PET-OMat-S (machine-learned potential) predicts that AgCo₂Al₃ intermetallic in No. 10 has a volume of 13.5 Å³/atom.
PET-OMat-S (machine-learned potential) predicts that nickel boride (Ni₃B) in No. 62 (ε_[010] = -1.2%, uniaxial) has a volume of 9.4 Å³/atom. Experimentally, unstrained Ni3B (Pnma) has a volume of 9.48 Å³/atom (293 K, diffraction).
PET-OMat-S (machine-learned potential) predicts that MnGa₂GeO₆ in No. 187 has a volume of 11.5 Å³/atom.
GFN1-xTB (tight binding) gives W₃MoS₂Se₆ in No. 6 a volume of 18.5 Å³/atom.
PBEsol gives titanium tungsten carbide (TiWC) in No. 156 (biaxially strained by +1% in the (101̄0) plane) a volume of 12.5 Å³/atom.
PBE gives potassium lithium tantalum oxide (KLiTa₂O₆) in No. 155 (at 3 GPa) a volume of 12.0 Å³/atom.
PBEsol gives LiFePO₄ in No. 82 (AFM, alternating (001) planes) a volume of 11.9 Å³/atom. Measurements on LiFePO4 (Pnma) find a volume of 10.41 Å³/atom (diffraction).
r2SCAN predicts that hafnium zirconium selenide (HfZr₃Se₈) in No. 1 has a volume of 23.7 Å³/atom.